optB86b-vdW run on F₆Hg₃Po (P1, no. 1) finished: volume per atom = 20 Å3/atom
r²SCAN run on Zn3TeO6 (R3) finished: volume per atom = 11 Å3/atom; vs expt.: Zn3TeO6 (C2/c): volume 11.32 Å³/atom (293 K, diffraction)
r2SCAN+rVV10 run on PrSbTe (P4/nmm, no. 129) finished: volume per atom = 30 Å3/atom
r²SCAN run on AuCuPd₂Y₄ (I4/mmm, no. 139) finished: volume per atom = 22 Å3/atom
PBEsol run on Ca₄IrN₃ (P2₁/m, no. 11) finished: volume per atom = 18 Å3/atom
r²SCAN run on Ba₂Ca₂Hg (I4/mmm, no. 139) finished: volume per atom = 45 Å3/atom
r²SCAN run on Al₂CsLiSb₂ (P3m1, no. 156) finished: volume per atom = 30 Å3/atom
r²SCAN run on SrGa7 (P4/mmm) finished: volume per atom = 21 Å3/atom